crystal, symmetry, case, theory, remark, result, measured
TaTiMo2, "C2/m, #12", keeping the TaWMo2 lattice, r²SCAN, -, average nearest-neighbour interatomic distance 2.751 Å; mean bond length between the Ti site and its 8 nearest neighbours 2.761 Å, -
Al3InNP2As, Pm, -, GGA-PBEsol, -, atomic volume 19.0 A^3/atom, -
CuGePSe, "R3m, #160", -, WC, doubtful: it includes the strain energy of another functional's geometry, E_form -0.15 eV per atom, -
ordered Mg0.4Zn0.6S0.6Se0.4, "R3m, #160", -, vdW-DF3-opt2, -, E_form -1.01 eV per atom, -
KNaCdTe2, "I-4m2, #119", keeping the KNaHgTe2 lattice, HSE, -, average nearest-neighbour interatomic distance 3.142 Å; mean bond length between the Cd site and its 8 nearest neighbours 3.140 Å, -
L21 CrCo2Al, -, -1% (001) biaxial strain, PET-OMat-S (machine-learned potential), -, minimum optical phonon frequency ω_min at the Γ point (imaginary modes negative) 219.0 1/cm, -
ordered Sc0.25Ga0.25Al0.5N, "P-42m, #111", +1% (001) biaxial strain, PET-MAD-S 1.6+D3(BJ) (machine-learned potential), -, E_strain 1.563 meV atom⁻¹; mean in-plane stress (negative in compression) 2.139 GPa, -
Y3IrNi2, "P4/mmm, #123", -, HSE, doubtful, density of states within about 0.2 eV of the Fermi energy 0.452 states/eV per atom, -
IrPtCuAl, "Pmmm, #47", -, LDA (VWN), -, density of states within about 0.2 eV of the Fermi energy 0.414 states/eV per atom; Fermi-surface average of vF 4.138 10⁵ m/s, -
YCoAl5, P4/mmm, -, r²SCAN, -, density of states within about 0.2 eV of the Fermi energy 0.254 states/eV per atom, -
ordered Cd0.5Zn0.5Se0.25Te0.75, "R3m, #160", -, HSE, -, atomic volume 30.6 A^3/atom, -
HgHfPd, "P4/nmm, #129", keeping the MgHfPd lattice, SevenNet-l3i5 (machine-learned potential), without LO-TO splitting, ω_max(Γ) 162 1/cm, -
MgHgZnS3, "Cm, #8", -, GGA-PBEsol, doubtful, "mean clamped-ion dielectric constant 6.261; mean κ_lat (T = 300 K) 3.237 W m⁻¹ K⁻¹; κl,avg (300 K, no isotope scattering) 3.282 W m⁻¹ K⁻¹; n_avg (long-wavelength limit, mean over directions) 2.502", -
Cd4SnTe5, "R3m, #160", keeping the Cd4ZnTe5 lattice, HSE, without LO-TO splitting, ω_max(Γ) 175 1/cm, -
Cu3Te2, P-3m1, -, rMS-RPBEl, -, density of states within about 0.2 eV of the Fermi energy 0.331 states/eV per atom, -
ThSi2-type YSi2, I41/amd, +1% biaxial strain in the (001) plane, HSE, -, calculated energy band gap 0.00 eV, "unstrained YSi2 (phase not stated): band gap = 0 eV (metallic, no gap)"
Cu2MnSnSSe3, "Cm, #8", -, r²SCAN, -, minimum optical phonon frequency ω_min at the Γ point (imaginary modes negative) 57.95 1/cm, -
stannite-type Cu2ZnSnSe4, -, -1% (110) biaxial strain, r2SCAN+D3(BJ), -, calculated energy band gap 0.00 eV, "unstrained Cu2ZnSnSe4 (kesterite, I-4): band gap = 1.0 eV (approximate value)"
Sr4MgO5, "I4/mmm, #139", -, r²SCAN, -, atomic volume 15.9 A^3/atom, -
BaSnZnSb2, Cmc21, -, HSE, without LO-TO splitting, ω_max(Γ) 153 1/cm, -
Ta2Se, "P4/nmm, #129", +1% (001) biaxial strain, HISS, -, density of states within about 0.2 eV of the Fermi energy 0.491 states/eV per atom, -
MgTiCu2, "P4/mmm, #123", -, PET-OMat-S (machine-learned potential), -, atomic volume 15.1 A^3/atom, -
Pd2AuSn, "Fm-3m, #225", -, GGA-PBEsol, -, minimum optical phonon frequency ω_min at the Γ point (imaginary modes negative) 118.7 1/cm, -
In4P3N, Cm, -, r2SCAN+D4, -, atomic volume 22.7 A^3/atom, -
MgIr3, "Imm2, #44", -2.25% (001) biaxial strain, r²SCAN, -, atomic volume 14.0 A^3/atom, -
ordered Mg0.5Hg0.5Te0.75Se0.25, "Cm, #8", -, SevenNet-0 (machine-learned potential), -, E_form -0.58 eV per atom, -
Ca2SF2, I4/mmm, -, GGA-PBEsol, -, highest phonon frequency at q = 0 for the cell used in the calculation 418.1 1/cm, -
Cs4AuAgAs2, "C2/m, #12", -, r2SCAN+D3(BJ)-ATM, without LO-TO splitting, ω_max(Γ) 213 1/cm, -
MgSe2, "R-3m, #166", -, HSE, without LO-TO splitting, ω_max(Γ) 298 1/cm, -
NiAs-type AlAs, -, uniaxial strain ε = -1% along [0001], r²SCAN, -, atomic volume 18.0 A^3/atom, unstrained AlAs (F-43m): volume = 22.67 Å³/atom (diffraction)
Ba2Sr2P2O, "I4/mmm, #139", -, HSE, -, E_form -1.67 eV per atom, -
Nb3As, Pm-3n, -, HISS, without LO-TO splitting, ω_max(Γ) 294 1/cm, -